Calculated properties

## orthorhombic SrCa2Bi2 (Pnma)
r2SCANh results
cell volume per atom: 36.2 Å³/atom

## hexagonal EuCuAs (P63/mmc)
r2SCAN+rVV10 results
G-modulus: 50.2 GPa
Young's modulus E: 123 GPa

## L12 TaRh3
PBE results
cell volume per atom: 14.7 Å³/atom
experiment: volume 14.38 Å³/atom (diffraction)

## Tl2SiS3 (P-1)
rev-vdW-DF2 results
cell volume per atom: 26.4 Å³/atom

## 2H-tungsten disulphide (P63/mmc)
r²SCAN results
cell volume per atom: 19.1 Å³/atom
experiment: volume 17.68 Å³/atom (diffraction)

## triclinic CsMn2Cl6 (P-1)
r2SCAN+rVV10 results
ΔEf: -1.73 eV/atom

## monoclinic RaPdI4 (P21/c)
r2SCAN+rVV10 results
net magnetization: 0.00 μB/atom

## La2Ti3O9 (P4/mmm)
r2SCAN+U results
theoretical minimum direct band gap: 2.85 eV

## Pd6ZnSi2 (P-62m)
r²SCAN results
theoretical E_gap: 0.00 eV

## Ba3FeOsO7 (I4mm)
HSE06 results
Eg^HSE06: 1.67 eV

## monoclinic AgSbI4 (P2/m)
r2SCAN+rVV10 results
ΔEf: -0.32 eV/atom

## monoclinic AgAuBr2Cl2 (C2/c)
HSE06 results
theoretical E_gap: 1.59 eV

## TaAsO4 (Cc)
r²SCAN results
ΔEf: -2.29 eV/atom

## Ag3SbTe3 (Cc)
r2SCAN+rVV10 results
compression modulus: 35 GPa

## monoclinic KRe3O2N4 (Cm)
r2SCAN+rVV10 results
compression modulus: 108 GPa

## VO (Amm2)
r2SCAN+U results
theoretical minimum direct band gap: 2.30 eV